First-principles data

Within LDA, orthorhombic WCoPt (space group Imm2) (-1% uniaxial strain along [010]) is found to have a density of states within about 0.2 eV of the Fermi energy of 0.759 states/eV per atom, an avg. Fermi velocity vF of 4.056 10⁵ m/s, a strain energy of 0.881 meV per atom and a σ (uniaxial, tension positive) of -2.223 GPa. monoclinic WTi2S2Se4 (space group Cm) was studied in LDA, where its density of states within about 0.2 eV of the Fermi energy equals 0.534 states/eV per atom. cubic ZrCoNiZn (space group F-43m) was studied in LDA, where its density of states within about 0.2 eV of the Fermi energy equals 0.838 states/eV per atom and its avg. Fermi velocity vF equals 3.173 10⁵ m/s. Within PBEsol, monoclinic TaPt5 (space group C2/m) (+1.5% biaxial strain in the (001) plane) is found to have a density of states within about 0.2 eV of the Fermi energy of 0.682 states/eV per atom, a strain energy of 7.862 meV per atom and a mean in-plane stress σ∥ (positive = tensile) of 5.347 GPa. tetragonal ZrNi2Si2 (space group I4/mmm) (on the lattice of TaNi2Si2) was studied in PBEsol, where its density of states within about 0.2 eV of the Fermi energy equals 0.720 states/eV per atom. Within HSE12s+SOC, orthorhombic PdAgO2 (space group Pmna) (remark: doubtful: a missing or small moment may come from starting with too little spin, or none) is found to have a density of states within about 0.2 eV of the Fermi energy of 0.309 states/eV per atom. trigonal CaYAg2Ge2 (space group P-3m1) was studied in r2SCAN, where its density of states within about 0.2 eV of the Fermi energy equals 0.484 states/eV per atom, its G_Hill equals 40.27 GPa, its E_VRH equals 100.6 GPa, its elastic constant C11 equals 155.1 GPa, its elastic constant C12 equals 53.47 GPa and its elastic constant C13 equals 37.34 GPa. Within HSE06, rhombohedral LaCuZn2 (space group R3m) (on the lattice of LaPtZn2) is found to have a density of states within about 0.2 eV of the Fermi energy of 0.672 states/eV per atom and an avg. Fermi velocity vF of 3.958 10⁵ m/s. Within optB88-vdW, trigonal NiWTe (space group P3m1) is found to have a density of states within about 0.2 eV of the Fermi energy of 1.038 states/eV per atom, an avg. Fermi velocity vF of 2.576 10⁵ m/s, an elastic constant C11 of 83.42 GPa, an elastic constant C12 of 28.57 GPa, an elastic constant C13 of 56.62 GPa and an elastic constant C33 of 143.8 GPa. Within r2SCAN, Cu2Sb-type manganese aluminum germanide (at 20 GPa) is found to have a density of states within about 0.2 eV of the Fermi energy of 0.270 states/eV per atom, a spin polarization near EF of 28.86 % and a maximum local spin moment of 2.260 Bohr magnetons. As measured, MnAlGe (Cu2Sb type, P4/nmm) at ambient pressure has an ordered moment of 1.7 μB (for Mn, M(I) site). Within optB88-vdW, tetragonal MgTa2Ti (space group P4/mmm) is found to have a density of states within about 0.2 eV of the Fermi energy of 1.089 states/eV per atom and an avg. Fermi velocity vF of 2.510 10⁵ m/s. Within r2SCAN, tetragonal CaMg2Pd3 (space group P4/mmm) (remark: doubtful) is found to have a density of states within about 0.2 eV of the Fermi energy of 0.345 states/eV per atom. monoclinic MoRu2 (space group C2/c) (on the lattice of MoNi2) was studied in r2SCAN+rVV10, where its density of states within about 0.2 eV of the Fermi energy equals 0.667 states/eV per atom. TaMoPt4 (space group Pmmm) was studied in r2SCAN+SOC, where its density of states within about 0.2 eV of the Fermi energy equals 0.558 states/eV per atom. tetragonal Ag2ZnAsS4 (space group I-42m) was studied in WC, where its density of states within about 0.2 eV of the Fermi energy equals 0.331 states/eV per atom. Within PBEsol+SOC, orthorhombic Ag2ZnGa (space group Cmmm) is found to have a density of states within about 0.2 eV of the Fermi energy of 0.275 states/eV per atom and an avg. Fermi velocity vF of 10.09 10⁵ m/s. Within vdW-DF-cx, rhombohedral V2WTa2 (space group R-3m) is found to have a density of states within about 0.2 eV of the Fermi energy of 1.303 states/eV per atom. Within r2SCAN+SOC, SrYSn4 (space group I-4m2) is found to have a density of states within about 0.2 eV of the Fermi energy of 0.398 states/eV per atom. Within r2SCAN+rVV10, cubic TaAgCu4 (space group F-43m) is found to have a density of states within about 0.2 eV of the Fermi energy of 0.237 states/eV per atom. Within rev-vdW-DF2, orthorhombic HfVB2 (space group Amm2) is found to have a density of states within about 0.2 eV of the Fermi energy of 0.434 states/eV per atom and an avg. Fermi velocity vF of 3.887 10⁵ m/s. rhombohedral SrNiAuZn (space group R3m) (on the lattice of SrNiCuZn) was studied in SCAN+rVV10, where its density of states within about 0.2 eV of the Fermi energy equals 0.394 states/eV per atom and its avg. Fermi velocity vF equals 5.664 10⁵ m/s. Within LDA, CsCl-type PdAl (+1.12% shear strain between [110] and [001]) is found to have a density of states within about 0.2 eV of the Fermi energy of 0.316 states/eV per atom and an avg. Fermi velocity vF of 10.47 10⁵ m/s. Within PBEsol, tetragonal Ni2AuIn (space group P4/mmm) is found to have a density of states within about 0.2 eV of the Fermi energy of 0.324 states/eV per atom, a G_Hill of 66.88 GPa, an E_VRH of 177.4 GPa, an elastic constant C11 of 250.3 GPa, an elastic constant C12 of 117.9 GPa and an elastic constant C13 of 146.7 GPa. tetragonal iron platinum (space group P4/mmm) (on the lattice of TaPt) was studied in LDA, where its density of states within about 0.2 eV of the Fermi energy equals 0.779 states/eV per atom, its avg. Fermi velocity vF equals 4.536 10⁵ m/s, its spin polarization near EF equals -46.80 % and its maximum local spin moment equals 3.069 Bohr magnetons. Measurements on FePt (P4/mmm) find an ordered moment of 2.8 μB (for Fe, by neutron diffraction, on a bulk sample).